Compound; Symmetry; Case; measured; Theory; Remark; Result
AlB2-type beryllium diboride; -; -; BeB2 (phase not stated): formation enthalpy = -15.5 kcal/mol (298 K); r²SCAN; -; formation energy 0.15 eV/atom
ordered Hf₀.₅Zr₀.₅O₂; P4̄m2, #115; Sb_Hf defect; -; the study of a defect (r2SCAN, against HSE06's band edges); -; defect's formation energy in mid-gap, under the growth that favours it 0.53 eV
Co₆Si₂B (202̄1); P6̄2m, #189; -; -; r²SCAN; -; surface energy 2.35 J/m2
ordered Mg₀.₅Hg₀.₅Se; P4̄m2, #115; -; -; G₀W₀@r2SCAN (with r2SCAN's spin-orbit coupling added); -; "calculated least direct gap by G0W0 with spin-orbit coupling 1.75 eV; calculated excess of the least direct gap over the band gap by G0W0 with spin-orbit coupling 0.00 eV"
lithium (331); Fm3̄m, #225; -; Li (Im-3m): work function = 2.93 eV; r²SCAN; -; work function 3.01 eV
ordered In₀.₂₅Al₀.₇₅Te; P6₃mc, #186; -; -; HSE06; -; calculated least direct gap 2.00 eV
YbAgS₂ (001); I4₁/amd, #141; -; -; r2SCAN+rVV10; -; surface energy 0.62 J/m2
Hg₂InBr (021); Cmcm, #63; -; -; r2SCAN+rVV10; -; surface energy 0.32 J/m2
ordered ZnTe₀.₂₅Se₀.₇₅ (010); Pmm2, #25; slab: large; -; the study of adsorption in HSE06 (starting from r2SCAN+rVV10's structures); -; adsorption energy of CO by HSE06 -0.34 eV
CrTi₄S₈; C2/m, #12; -; -; r²SCAN; -; "elongation of the equilibrium shape 1.13; flatness of the equilibrium shape 1.029; share of the equilibrium shape on its main form of face 57 %; mean surface energy of the equilibrium shape 0.49 J/m²; formation energy of a 5 nm particle -1.423 eV per atom; sphericity of the equilibrium shape 0.86"
AlB2-type zirconium diboride (112̄2); -; -; ZrB2 (P6/mmm): work function = 3.7 eV (probably effective work function, thermionic emission); LDA; -; work function 4.00 eV
GdBiO₃; R3̄, #148; -; -; r²SCAN; without LO-TO splitting; highest zone-center phonon frequency 567 cm-1
trinickel boride (110); Pnma, #62; nonmagnetic calculation; -; r2SCAN+rVV10; -; surface energy 2.91 J/m2
Ba₂ZnSi₂O₇ (110); C2/c, #15; -; -; r²SCAN; -; ionization energy 5.90 eV
Bi₅Os₂O₁₂; C2/m, #12; -; -; r²SCAN; -; volume 14.7 Å³/atom
BiInO4; P2/c; -; -; HSE06; -; calculated band gap 1.16 eV